{"formula": "GeN", "sg": "Cmc2₁", "xc": "r²SCAN", "net moment [μB per atom]": 0.0}
{"formula": "Al₂O(P₂O₇)", "sg": "C2/c", "xc": "r²SCAN", "shear modulus [GPa]": 41, "Young's modulus [GPa]": 107, "experimental value": "Al2O(P2O7) (berlinite, P3121): shear modulus 33 GPa (single crystal, 298 K, isotropic average)"}
{"formula": "Ru₇C", "sg": "P6₃/mmc", "xc": "r²SCAN", "density [g/cm³]": 11.82, "energy above competing phases [meV/atom]": 233, "cohesive energy [eV/atom]": 6.23, "states at Fermi level [per eV per atom]": 0.87}
{"formula": "TiMo4Ga2", "sg": "Pmm2", "xc": "r²SCAN", "energy of formation [eV per atom]": -0.3}
{"formula": "GeSeS₃", "sg": "C222₁", "xc": "r2SCAN+rVV10", "energy of formation [eV per atom]": -0.2}
{"formula": "Ta5Te", "sg": "P4/mmm", "case": "(001) surface", "xc": "r²SCAN", "work function [eV]": 4.0}
{"formula": "BaAu3GaS4", "sg": "P212121", "xc": "r²SCAN", "density [g/cm³]": 6.63, "energy above competing phases [meV/atom]": 19, "cohesive energy [eV/atom]": 3.87}
{"formula": "YCuZrS₄(013) slab", "sg": "Imma", "xc": "r²SCAN", "remark": "may be polar", "surface energy [J/m²]": 0.7}
{"formula": "Cr₃Ni₃C", "sg": "Fd3̄m", "xc": "r²SCAN", "energy of formation [eV per atom]": 0.1}
{"formula": "B₄CN₄", "sg": "R3̄c", "xc": "HSE06", "computed least direct gap [eV]": 4.12}
{"formula": "KSbSeS", "sg": "P2₁/m", "xc": "vdW-DF3-opt2", "density [g/cm³]": 3.91, "energy above competing phases [meV/atom]": 30}
{"formula": "Ca₃AlAs₃", "sg": "P6₃/m", "xc": "G0W0 from r2SCAN (with r2SCAN's spin-orbit coupling added)", "computed least direct gap by G0W0 with spin-orbit coupling [eV]": 2.28, "computed excess of the least direct gap over the band gap by G0W0 with spin-orbit coupling [eV]": 0.37}
{"formula": "NaCdAs", "sg": "P6̄2m", "xc": "r²SCAN", "volume [Å³ per atom]": 22, "experimental value": "NaCdAs (Pnma): volume 22.71 Å³/atom (diffraction)"}
{"formula": "tulameenite (FePt₂Cu)", "case": "(101) face", "xc": "r²SCAN", "surface energy [J/m²]": 2.0}
{"formula": "BiSI (bismuth sulfoiodide)", "sg": "P3m1", "xc": "r2SCAN+rVV10", "density [g/cm³]": 6.21, "energy above competing phases [meV/atom]": 43, "cohesive energy [eV/atom]": 2.79, "experimental value": "BiSI (Pnma): density 6.87 g/cm³ (298 K, X-ray)"}
{"formula": "BiMg₃O₅", "sg": "P1̄", "xc": "r2SCAN+rVV10", "volume [Å³ per atom]": 11}
{"formula": "CuBiSb₂", "sg": "P4/nmm", "xc": "r2SCAN+rVV10", "density [g/cm³]": 8.17, "energy above competing phases [meV/atom]": 133, "cohesive energy [eV/atom]": 2.94, "states at Fermi level [per eV per atom]": 0.35}
{"formula": "Mg₃Co₂Ru(101̄0) slab", "sg": "P3̄m1", "xc": "r²SCAN", "surface energy [J/m²]": 1.1}
{"formula": "Cu₂ZnO₂", "sg": "Pca2₁", "xc": "r²SCAN", "energy of formation [eV per atom]": -0.9}
{"formula": "CaNiScO₄", "sg": "Pnma", "xc": "r2SCAN+U", "computed least direct gap [eV]": 1.89}
{"formula": "In₄SnSb₂Se", "sg": "I4̄2m", "xc": "r2SCAN+rVV10", "shear modulus [GPa]": 20, "Young's modulus [GPa]": 51}
{"formula": "Cu₄SiTe₄(010) slab", "sg": "P222₁", "xc": "r²SCAN", "remark": "perhaps lowered by a distortion", "surface energy [J/m²]": 0.2}
{"formula": "Sc2Mn5", "sg": "Cm", "xc": "r²SCAN", "remark": "the magnetic order is undecided", "net moment [μB per atom]": 0.0}
{"formula": "GaGe₂As", "sg": "Pmn2₁", "xc": "r²SCAN", "density [g/cm³]": 5.26, "energy above competing phases [meV/atom]": 37, "cohesive energy [eV/atom]": 3.56}
{"formula": "NbCoAl", "sg": "Imma", "xc": "r²SCAN", "net moment [μB per atom]": 0.5}
{"formula": "K2SiF6", "sg": "Fm-3m", "xc": "r2SCAN+rVV10", "density [g/cm³]": 2.94, "energy above competing phases [meV/atom]": 5, "cohesive energy [eV/atom]": 4.77, "experimental value": "density 2.668 g/cm³ (hieratite, observed)"}
{"formula": "SiSe", "sg": "P21/c", "xc": "r2SCAN+rVV10", "density [g/cm³]": 3.63, "cohesive energy [eV/atom]": 4.09}
{"formula": "Pb₃Os₂O₈", "sg": "P2/m", "xc": "HSE06", "energy of formation [eV per atom]": -0.9}
{"formula": "HfMnAl", "sg": "Imma", "xc": "r²SCAN", "density [g/cm³]": 8.65, "energy above competing phases [meV/atom]": 1, "cohesive energy [eV/atom]": 4.81, "states at Fermi level [per eV per atom]": 0.72}
{"formula": "Si₃As₂S₃", "sg": "P1", "xc": "r2SCAN+rVV10", "net moment [μB per atom]": 0.0}
{"formula": "MgFe₂Al₂HfV₂O₁₂", "sg": "P1", "xc": "r2SCAN+U", "net moment [μB per atom]": 0.3}
{"formula": "CaInO(AsO₄)", "sg": "P2₁/c", "xc": "r2SCAN+U+rVV10", "net moment [μB per atom]": 0.0}